Computed values

Calculations on monoclinic ordered Al0.25Ga0.75P0.75As0.25 in No. 8 with HSE06@PBE yield a calculated smallest valence-to-conduction band gap at the same k-point of 2.138 eV.
With RPBE, we obtain for hexagonal SiC in No. 187 a density of electronic states g(E) within roughly 0.2 eV on either side of the Fermi level of 0.290 states/eV per atom and a mean carrier speed at the Fermi energy of 10.82 10⁵ m/s.
Calculations on orthorhombic SbSBr in No. 62 (+1% (010) biaxial strain) with PET-OMAD-S+D3(BJ) (machine-learned potential) yield a volume per atom of 24.3 Å³/atom. In the lab, unstrained SbSBr (Pnma) shows a volume of 26.18 Å³/atom (diffraction).
With GGA-PBEsol, we obtain for rhombohedral MoCoNiSi3 in No. 160 ((0001) in-plane biaxial strain of +1.6%, no out-of-plane cell relaxation) an average nearest-neighbour interatomic distance of 2.361 Å, a minimum distance from Ni to its nearest neighbors of 2.352 Å and a maximum distance from Ni to its first-shell neighbors of 2.509 Å.
With WC, we obtain for rhombohedral AgLiNb2O6 in No. 146 a calculated smallest valence-to-conduction band gap at the same k-point of 1.997 eV.
Calculations on Bi4Se3 in R-3m with PET-OMAD-S (machine-learned potential) yield a bulk modulus B of 40 GPa.
Calculations on L12 TaIr3 in No. 221 with r²SCAN yield a bulk modulus B of 352 GPa.
Calculations on trigonal NbVN2 in No. 156 (uniaxial [1-100] strain of +2%, laterally clamped) with vdW-DF-cx (remark: doubtful: the average over energy may be far from the value at the Fermi level itself, and can even change the other way) yield a density of electronic states g(E) within roughly 0.2 eV on either side of the Fermi level of 0.578 states/eV per atom.
Calculations on rhombohedral InGaNAs in No. 160 with PBE+D3(BJ) yield a density of electronic states g(E) within roughly 0.2 eV on either side of the Fermi level of 0.300 states/eV per atom.
Calculations on monoclinic Ta2O5 in No. 12 (-1.5% (001) biaxial strain) with DFT-LDA (remark: doubtful) yield a harmonic average of the effective mass of holes over crystal directions of 1.044 mₑ.
Calculations on corundum-type In2O3 in R-3c with HSE06@PBE yield a calculated Eg of 2.44 eV. In the lab, it shows an optical gap of 3.7 eV (corundum (α)).
With GGA-PBE, we obtain for CdZnSSe in Pmm2 (+0.8% biaxial strain in the (001) plane) a volume per atom of 24.9 Å³/atom.